Calculated properties

* BeMgSi₂As₄ (I4̄): PBEsol (remark: without LO-TO splitting) ω_max(Γ) 478 cm⁻¹
* 2H-MoTe2 (P63/mmc): r2SCAN+rVV10 unit cell dimension a 3.542 Å, lattice constant c 14.18 Å, density 7.568 g/cm³, average distance from each atom to its closest neighbor 2.721 Å, closest interatomic contact involving molybdenum 2.721 Å; vs experiment: a = 3.519, c = 13.963 Å (2H hexagonal, powder, 300 K, X-ray pair distribution function refinement), density 7780 kg/m³, or 7.78 g/cm³
* CdAs2 (I4122), -4.5% biaxial strain in the (110) plane: HSE06 unit cell dimension a 8.000 Å, lattice constant c 4.494 Å, density 6.072 g/cm³, average distance from each atom to its closest neighbor 2.493 Å, shortest As–neighbor distance in the first coordination shell 2.409 Å, d_max from As to its first coordination shell 2.687 Å; vs experiment: unstrained CdAs2 (I4122): a = 7.954, c = 4.678 Å; unstrained CdAs2 (tetragonal, I4122): density 5.88 g/cm³
* AlGaInSc (Pmmm): revTPSS (remark: doubtful) average vF 5.978 10⁵ m/s
* AlHf₄C₂As (P6̄m2): LDA cell volume per atom 15.6 Å³ per atom
* Al₄Zn₃Ba (P4/mmm): vdW-DF3-opt1 electronic density of states near the Fermi level (within about 0.2 eV) 0.352 states/eV per atom
* Mo3S4SeTe (Cm), at 2 GPa: HISS calculated VBM–CBM gap 1.28 eV
* Ca₅Te₃SSe (Cm), in the unit cell of Sr₅Te₃SSe: GLLB-SC calculated VBM–CBM gap 3.82 eV
* ZnNa₂SiSe₄ (I4̄2m): r2SCAN softest optical mode frequency at q = 0 (negative if unstable) 61.46 cm⁻¹, ⟨ε∞⟩ 5.420, long-wavelength refractive index n∞ averaged over polarisation directions 2.328, birefringence (ne − no) 0.295
* Pb₂Cs₂I₅Br (Amm2): PET-OMat-S (machine-learned potential) cell volume per atom 49.1 Å³ per atom
* PbTl₂HgCl₄ (C2/m): r2SCAN unit cell dimension a 13.55 Å, unit-cell edge length b 4.372 Å, lattice constant c 9.004 Å, density 6.395 g/cm³, average distance from each atom to its closest neighbor 3.008 Å, interaxial angle β in the conventional cell 111.0 degrees
* SbAsO4 (I41md): HISS cell volume per atom 12.2 Å³ per atom; vs experiment: SbAsO4 (P21/m): volume 14.65 Å³/atom (diffraction)
* 4H-zinc sulfide: r2SCAN cell volume per atom 19.6 Å³ per atom; vs experiment: volume 19.81 Å³/atom (4-layer polytype, diffraction)
* PtPdCo3Ni (R3m): EAM (force field) highest phonon frequency at q = 0 for the cell used in the calculation 455.4 cm⁻¹
* RhLaP (I4₁md): r2SCAN+SOC cell volume per atom 20.5 Å³ per atom
* Zn₄CdSeTe₄ (R3m): HISS calculated Eg^dir 1.611 eV, directionally averaged hole effective mass (harmonic mean) 0.331 m0, G_VRH 24.05 GPa, VRH Young's modulus 62.43 GPa, C11 86.86 GPa, C12 34.15 GPa
* MgGe2HgTe4 (P2/m): PBEsol K0 55 GPa
* AlAsS3Se (P1): PBEsol total (electronic + ionic) dielectric constant 9.8
* ZnCuSr₂ (R3m): AM05 calculated VBM–CBM gap 0.00 eV
* Al₇Ir (Pmmm): PBEsol electronic density of states near the Fermi level (within about 0.2 eV) 0.300 states/eV per atom, G_VRH 63.16 GPa, VRH Young's modulus 160.2 GPa, Poisson's ratio (Voigt–Reuss–Hill average) 0.268, longitudinal wave speed cL in a polycrystal 6.191 km s⁻¹, S-wave velocity of the polycrystalline material 3.486 km s⁻¹
* Pd2CuSn2 (P-3m1), on the lattice of Pd2AgSn2: r2SCAN+SOC electronic density of states near the Fermi level (within about 0.2 eV) 0.301 states/eV per atom
* Sr3InPO3 (P63/mmc): r2SCANh calculated Eg^dir 0.916 eV
* HfSnSi₂O₈ (C2/m): r2SCAN (remark: without LO-TO splitting) ω_max(Γ) 873 cm⁻¹
* Mg2La2Ag3AuAl2 (C2): TM electronic density of states near the Fermi level (within about 0.2 eV) 0.750 states/eV per atom